DFT results

MgZnO2 (Cmmm) / DSH / theoretical smallest direct gap: 5.275 eV [measured: MgZnO2 (alloy, P63mc): band gap = 4.5 eV (film)]
MgHg4Se5 (#119), cell parameters taken from MgHg4S5 / HISS / theoretical smallest direct gap: 1.004 eV
Ga5PSb4 (#44) / mBJ / theoretical smallest direct gap: 0.758 eV
AuMg2AlTe4 (I-42m), at 1.5 GPa / DD-RSH-CAM / theoretical smallest direct gap: 2.521 eV
GeSi3C4 (#115), under uniaxial strain of -1.5% in the [001] direction / HSE06 / theoretical smallest direct gap: 2.294 eV
Zn4SSe3 (#156), at 4.5 GPa / HSE06 / theoretical smallest direct gap: 2.704 eV
Sr2BeN2 (I4/mmm), on the lattice of Ca2BeN2 / TASK / theoretical smallest direct gap: 2.483 eV
Sr3Sc2Ag2O5Se2 (#139) / r²SCAN / theoretical smallest direct gap: 1.770 eV [measured: band gap = 2.4 eV (polycrystal, 295 K, diffuse reflectance)]
CdBe2Zn2Se5 (#160) / HISS+SOC / theoretical smallest direct gap: 2.676 eV
chalcopyrite copper gallium ditelluride (#122), uniaxial [100] strain of +3%, laterally clamped / HISS+SOC / theoretical smallest direct gap: 1.401 eV / E_strain: 5.922 meV atom⁻¹ / longitudinal stress in uniaxial tension (+) or compression (−): 2.268 GPa [measured: unstrained CuGaTe2 (chalcopyrite, I-42d): band gap = 1.2 eV (300 K)]
CuCd2GaSe4 (#82), cell parameters taken from CuCd2GaS4 / HSE06 / theoretical smallest direct gap: 1.696 eV
KCa4Sb3 (P4/mmm) / HSE06 / theoretical smallest direct gap: 0.930 eV / hole eff. mass (directional harmonic avg.): 0.356 m₀ / elastic stiffness coefficient c11: 42.99 GPa / elastic stiffness coefficient c12: 8.46 GPa / elastic stiffness coefficient c13: 3.16 GPa / elastic stiffness coefficient c33: 20.10 GPa
ScAlN2 (#26), under uniaxial strain of +0.75% in the [010] direction / GLLB-SC / theoretical smallest direct gap: 3.763 eV
MgHgTe2 (#156) / DD-RSH-CAM / theoretical smallest direct gap: 1.149 eV
rutile-type zirconium(IV) oxide, at 2 GPa / mTASK / theoretical smallest direct gap: 5.239 eV [measured: ZrO2 (monoclinic, P21/c) at ambient pressure: smallest direct gap = 5.3 eV (electron energy loss spectroscopy)]
Al7P2As3Sb2 (R3m), +3% biaxial strain in the (10-10) plane, other dimensions held / r2SCAN+D3(BJ) / theoretical smallest direct gap: 0.636 eV
h-boron nitride / evGW0@r2SCAN / theoretical smallest direct gap: 6.640 eV [measured: BN (hexagonal layered, P63/mmc): smallest direct gap = 6.36 eV (film, 300 K, photocurrent excitation spectroscopy)]
AlInW2O8 (P-3m1) / HSE06 / theoretical smallest direct gap: 5.448 eV
Ga3As2Sb (#8) / HSE06 / theoretical smallest direct gap: 0.380 eV
kesterite Ag2ZnGeS4, cell parameters taken from Ag2ZnSiS4 / HSE06 / theoretical smallest direct gap: 2.255 eV [measured: unstrained Ag2ZnGeS4 (tetragonal, I-42m): band gap = 2.5 eV]
Hg2Zn3SeTe4 (#160) / HISS / theoretical smallest direct gap: 0.701 eV
Sn5C4Ge (#82) / r2SCANh / theoretical smallest direct gap: 1.018 eV
NaIH6 (#166) / HSE06 / theoretical smallest direct gap: 1.881 eV / hole eff. mass (directional harmonic avg.): 0.517 m₀ / G_VRH: 2.75 GPa / E_Hill: 7.57 GPa / Poisson's ratio from the Hill-averaged bulk and shear moduli: 0.379 / longitudinal sound velocity v_l (polycrystalline): 2.872 km/s
SrAcGaO4 (#107), cell parameters taken from SrAcAlO4 / GGA-PBEsol / theoretical smallest direct gap: 3.464 eV
MgYNO (#26) / DD-RSH-CAM / theoretical smallest direct gap: 3.208 eV
ScBiSbInO6 (#146), at 4 GPa / HSE06 / theoretical smallest direct gap: 4.063 eV
KSc2F7 (#65) / ωB97X / theoretical smallest direct gap: 13.89 eV
NaTe (#12) / vdW-DF-cx (remark: doubtful: the gap is so narrow that the bands may be crossed or inverted) / theoretical smallest direct gap: 0.334 eV
CsSrP (P4/nmm) / HSE06 / theoretical smallest direct gap: 1.988 eV
CaSnSe3 (Pnma) / DD-PBE0 / theoretical smallest direct gap: 0.728 eV
defect zincblende Si3P4, biaxially strained by +1.5% in the (110) plane / GGA-PBEsol (remark: doubtful: the gap is so narrow that the bands may be crossed or inverted) / theoretical smallest direct gap: 0.320 eV
Mg2SnSiN4 (#121), at 2 GPa / DD-RSH-CAM / theoretical smallest direct gap: 3.929 eV